First-principles data

| Formula | Symmetry | Case | lab value | Theory | Remark | E_f [eV per atom] |
|---|---|---|---|---|---|---|
| monoclinic Ba₂La₂SiGe₃ | Cm, No. 8 | - | - | DFT (r2SCAN) | - | -0.8 |
| monoclinic Cu₂Al₂S₃Te | C2, No. 5 | - | - | DFT-LDA | - | -0.7 |
| tetragonal CaNi₄Si₂ | I4/mcm, No. 140 | - | - | DFT (r2SCAN) | - | -0.5 |
| triclinic Cu₂HgSnS₂Se₂ | P1, No. 1 | - | - | GAM | - | -0.2 |
| triclinic Mg₅ZnGe₃O₁₂ | P1, No. 1 | - | - | r2SCAN+D3(BJ)-ATM | doubtful: it includes the strain energy of another functional's geometry | -2.4 |
| matlockite-type BaFI | - | - | - | DFT (r2SCAN) | doubtful: it includes the strain energy of another functional's geometry | -3.3 |
| Ba5Zn4Ga | P4/mmm | - | - | r2SCAN+SOC | doubtful: it includes the strain energy of another functional's geometry | -0.2 |
| monoclinic Ga₃SiCPN₂ | Pm, No. 6 | - | - | PET-OMat-S (machine-learned potential) | - | -0.2 |
| monoclinic PdNb₂S₂Se₄ | C2/m, No. 12 | 2D form, thickness 1 layer | - | PET-OMat-S (machine-learned potential) | doubtful: it includes the strain energy of another functional's geometry | -0.7 |
| Ba3Sr2CaO6 | P-62m | - | - | SevenNet-0 (machine-learned potential) | - | -2.6 |
| cubic La₂IrPd | Fm3̄m, No. 225 | - | - | PET-OMAD-S (machine-learned potential) | - | -0.8 |
| trigonal Hf₃GeCN | P3̄m1, No. 164 | - | - | DFT (PBEsol) | - | -1.2 |
| tetragonal Ba₄LiAg₃Cu₄As₈ | I4̄2m, No. 121 | - | - | DFT (PBEsol) | - | -0.6 |
| orthorhombic Ti₅Si | Cmmm, No. 65 | - | - | BEEF-vdW | doubtful: it includes the strain energy of another functional's geometry | -0.3 |
| Ti4NbRu5 | P4/mmm | - | - | DFT (r2SCAN) | - | -0.7 |
| La6PtSe5 | C2/m | - | - | OFR2 | doubtful: it includes the strain energy of another functional's geometry | -2.0 |
| orthorhombic BaIrS₂ | Cmcm, No. 63 | - | - | MACE-MPA-0 (machine-learned potential) | - | -1.0 |
| tetragonal AgBiSb₂Te₄ | I4/mmm, No. 139 | - | - | DFT (PBEsol) | - | 0.0 |
| Lu₂Zr₂O₇ pyrochlore | - | - | - | MACE-MPA-0 (machine-learned potential) | - | -3.6 |
| tetragonal MgLaIrSi₂ | I4̄m2, No. 119 | - | - | vdW-DF2 | doubtful: it includes the strain energy of another functional's geometry | -0.6 |
| tetragonal ordered CdS₀.₈Se₀.₂ | I4̄, No. 82 | - | - | DFT (r2SCAN) | - | -0.8 |
| cubic MoCr | Fd3̄m, No. 227 | - | - | WC | doubtful: it includes the strain energy of another functional's geometry | 0.1 |
| monoclinic IrRhP₄ | Pc, No. 7 | - | - | rSCAN | - | -0.8 |
| tetragonal TiIrAl₂ | I4̄m2, No. 119 | - | - | PET-OMAD-S (machine-learned potential) | doubtful: it relaxed to a cell whose proportions differ from the given one's by over 8% | -0.6 |
| monoclinic BaN₆ | P2₁/m, No. 11 | - | formation enthalpy -22.26 kJ/mol (thermochemical measurement) | PET-OMAD-S (machine-learned potential) | - | -0.3 |
| monoclinic Ba₄Bi₂S | C2/m, No. 12 | - | - | r2SCAN+SOC | doubtful: it includes the strain energy of another functional's geometry | -1.4 |
| ScAg2O4 | I41/a | - | - | DFT (r2SCAN) | - | -1.4 |
| tetragonal AuCuIn₄ | P4/mmm, No. 123 | - | - | DFT (PBEsol) | - | -0.1 |
| MgV2Ir3 | P4/mmm | - | - | OFR2 | doubtful: it includes the strain energy of another functional's geometry | -0.5 |
| orthorhombic In₇Sn₅ | Pmm2, No. 25 | - | - | DFT-LDA | doubtful: it includes the strain energy of another functional's geometry | 0.0 |
| tetragonal AgAuLiPO₄ | I4̄, No. 82 | - | - | r2SCAN+D4 | - | -1.6 |
| orthorhombic Al₄InP₂Sb₃ | Imm2, No. 44 | - | - | DFT-LDA | doubtful: it includes the strain energy of another functional's geometry | -0.2 |